Computed values

Measurements on SnO2 (P42/mnm) find a volume of 11.92 Å³/atom (diffraction). We ran PET-OMat-S+D3(BJ) (machine-learned potential) on rutile SnO₂ and found that its volume is 12.4 Å³/atom. When TaMg₂ScS₆ (space group Fm3̄m) is calculated with PET-OMAD-S (machine-learned potential), the volume is 22.2 Å³/atom.